DFT results

InGa7Se6S2 (P3m1), at 2 GPa / PET-OMAD-S+D3(BJ) (machine-learned potential) / atomic volume 22 Å^3/atom
Sn3Ge4C (P3m1), +2% uniaxial strain along [0001] / HSE03 / atomic volume 24 Å^3/atom
tetragonal RhCu2Al (I4/mmm) / GGA-PBEsol / ΔE_f -0.3 eV per atom
tetragonal CdHg4SSe4 (I-4m2) / PET-OMAD-S (machine-learned potential) / ΔE_f -0.3 eV per atom
Li3ScAs2 (P-3m1) / GGA-PBEsol / ΔE_f -0.9 eV per atom
PbCd3S2Te2 (P3m1) / MACE-MPA-0 (machine-learned potential) / atomic volume 34 Å^3/atom
BaSnBiTaO6 (Cm) / r2SCAN meta-GGA / atomic volume 16 Å^3/atom
Fe7Mn (Im-3m) / GGA-PBEsol / K_0 240 GPa
monoclinic Ba4P2ClBr (P2/m) / HSE06 hybrid DFT / calculated band gap 1.9 eV
cubic RuAu3 (Pm-3m) / HSE06 hybrid DFT (remark: without LO-TO splitting) / top zone-centre optical mode 168 cm^-1
monoclinic K2PbTiTe4 (P2/m) / HSE06 hybrid DFT / atomic volume 34 Å^3/atom
orthorhombic VWS4 (Amm2) / PBEsol+DMFT / maximum long-time d-shell magnetic moment in the paramagnetic phase 0.466 Bohr magnetons / max. instantaneous d moment 1.809 Bohr magnetons / quasiparticle mass enhancement 1/Z 1.449
Ta2HfMoP4 (P3m1) / PET-MAD-S 1.6 (machine-learned potential) / K_0 158 GPa
marcasite-type RuAs2, +2% strain applied along the [001] axis / PBEsol+DMFT / calculated band gap 0.4 eV [experimental value: unstrained RuAs2 (Pnnm): band gap = 0.69 eV (powder, temperature-dependent resistivity)]
trigonal BaSrAl2Ga2O8 (P-3), (0001)-plane biaxial strain: +1% / r2SCAN meta-GGA (remark: without LO-TO splitting) / top zone-centre optical mode 910 cm^-1
orthorhombic Na2GeBrCl3 (Amm2) / r2SCAN meta-GGA / m_e* 0.62 m0